{"formula": "Ga4 N1 P1 Sb2", "sg": "I-4", "xc": "DFT (LDA)", "remark": "without LO-TO splitting", "maximum zone-center phonon frequency (no LO-TO splitting) [cm⁻¹]": 536}
{"formula": "zircon-type ScPO4", "sg": "I41/amd", "case": "-1% biaxial strain in the (001) plane", "xc": "DFT (LDA)", "volume [A^3/atom]": 10, "experimental value": "unstrained ScPO4 (I41/amd): volume = 10.43 Å³/atom (diffraction)"}
{"formula": "Cd2 I1 P1", "sg": "P3m1", "case": "under biaxial strain of -2.4% in the (0001) plane", "xc": "hybrid DFT (HSE06)", "calculated Eg (direct) [eV]": 0.630}
{"formula": "Mg1 O3 Zn2", "sg": "C2/m", "case": "-0.8% uniaxial deformation along [100]", "xc": "rigid-ion Morse (force field)", "E_strained − E_unstrained [meV/atom]": 0.529, "axial stress under uniaxial loading (tensile positive) [GPa]": -2.285}
{"formula": "Pb2SnSe3", "sg": "P-3m1", "xc": "DFT-PBEsol", "remark": "doubtful", "elastic constant C44 [GPa]": 50.45, "isotropic Poisson ratio (VRH)": 0.262, "longitudinal sound speed in the polycrystalline material [km/s]": 3.551, "aggregate shear-wave velocity VS [km/s]": 2.017, "Debye temperature (elastic) [K]": 221.0}
{"formula": "quartz (silicon dioxide)", "sg": "P3_121", "case": "under biaxial strain of +1.5% in the (0001) plane", "xc": "Tersoff (force field)", "lowest Γ-point phonon frequency excluding acoustic modes (imaginary reported as negative) [cm⁻¹]": 139.9}
{"formula": "Al1 In1 Rb2 Se4", "sg": "I-42m", "xc": "DFT-PBEsol", "directionally averaged hole effective mass (harmonic mean) [m_e]": 0.603, "G_VRH [GPa]": 13.38, "Hill Young's modulus EH [GPa]": 33.70, "elastic constant C11 [GPa]": 40.65, "elastic constant C12 [GPa]": 11.40}
{"formula": "As2 Ga1 In2 Sb1", "sg": "I-4m2", "xc": "PET-MAD-S 1.6+D3(BJ) (machine-learned potential)", "K0 [GPa]": 55}
{"formula": "rock salt sodium bromide", "sg": "Fm-3m", "case": "under biaxial strain of -1.2% in the (001) plane", "xc": "HSE06@PBE", "calculated Eg (direct) [eV]": 5.211, "experimental value": "unstrained NaBr (rock-salt, Fm-3m): band gap = 7.5 eV (approximate)"}
{"formula": "cubic Laves phase NbCo2", "xc": "DFT-PBE", "D_calc [g/cm³]": 9.181, "average nearest-neighbor distance [angstrom]": 2.517, "cell length a [angstrom]": 6.731, "avg. NN distance at the Nb site (16 neighbors) [angstrom]": 2.822, "experimental value": "a = 6.76 Å (C15)"}
{"formula": "Au3Ag2Cu2In2", "sg": "P3m1", "xc": "revPBE", "N(E) within ~0.2 eV of EF [states/eV per atom]": 0.272}
{"formula": "ScIn4GaN6", "sg": "C2/m", "case": "-1.6% biaxial strain in the (001) plane", "xc": "DFT-PBEsol", "longest In bond length in the first coordination shell [angstrom]": 2.369, "(001) out-of-plane strain [%]": 1.585}
{"formula": "Ge3 Pb2 Si1", "sg": "Cm", "xc": "DFT-PBEsol", "D_calc [g/cm³]": 6.596, "average nearest-neighbor distance [angstrom]": 2.524, "cell length a [angstrom]": 14.17, "cell parameter along the b axis [angstrom]": 4.269, "unit-cell parameter c [angstrom]": 6.079, "cell angle beta (conventional cell) [deg]": 115.3}
{"formula": "Co7 Ru1", "sg": "P4/mmm", "xc": "DFT-PBEsol", "N(E) within ~0.2 eV of EF [states/eV per atom]": 1.438, "spin polarisation near the Fermi level [%]": -27.37, "largest atomic spin magnetic moment [μB]": 1.699}
{"formula": "Hf1 O8 Zr3", "sg": "P-4m2", "case": "+3% (110) biaxial strain, out-of-plane dimension fixed", "xc": "DFT-PBEsol", "average nearest-neighbor distance [angstrom]": 2.072, "shortest O–neighbor distance in the first coordination shell [angstrom]": 2.072, "longest O bond length in the first coordination shell [angstrom]": 2.074}
{"formula": "Ga3P2As", "sg": "P3m1", "case": "+1.6% biaxial strain in the (0001) plane, other dimensions held", "xc": "GFN1-xTB (tight binding)", "E_strained − E_unstrained [meV/atom]": 5.563, "average in-plane stress (tensile positive) [GPa]": 2.331}
{"formula": "Ge3 S1 Se2", "sg": "I4/mmm", "xc": "DFT (LDA)", "remark": "doubtful: it includes the strain energy of another functional's geometry", "formation energy per atom [eV per atom]": -0.3}
{"formula": "ZrSiO4", "sg": "P4/nbm", "case": "+4.5% shear strain between [100] and [001]", "xc": "DFT (r2SCAN)", "average nearest-neighbor distance [angstrom]": 1.746, "shortest Si–neighbor distance in the first coordination shell [angstrom]": 1.656, "longest Si bond length in the first coordination shell [angstrom]": 1.668}
{"formula": "Br5 Cs2 I1 Pb1 Sn1", "sg": "Pmmm", "xc": "MACE-MPA-0 (machine-learned potential)", "volume [A^3/atom]": 44}
{"formula": "HfNbO4", "sg": "I41/a", "xc": "DFT-PBEsol", "remark": "doubtful", "N(E) within ~0.4 eV of EF [states/eV per atom]": 0.618}
{"formula": "K1 Nb2 O6 Sc1", "sg": "I-42m", "xc": "DFT-PBEsol", "formation energy per atom [eV per atom]": -2.7}
{"formula": "HfTiC2", "sg": "R-3m", "case": "-1.5% biaxial strain in the (0001) plane", "xc": "PET-OMat-S (machine-learned potential)", "volume [A^3/atom]": 11}
{"formula": "Mg2 O5 Zn3", "sg": "Imm2", "case": "-3% uniaxial deformation along [100]", "xc": "rigid-ion Morse (force field)", "E_strained − E_unstrained [meV/atom]": 3.466, "axial stress under uniaxial loading (tensile positive) [GPa]": -3.242}
{"formula": "Ge2 Pb1 Se5 Si1", "sg": "Cm", "xc": "MACE-MPA-0 (machine-learned potential)", "remark": "without LO-TO splitting", "maximum zone-center phonon frequency (no LO-TO splitting) [cm⁻¹]": 267}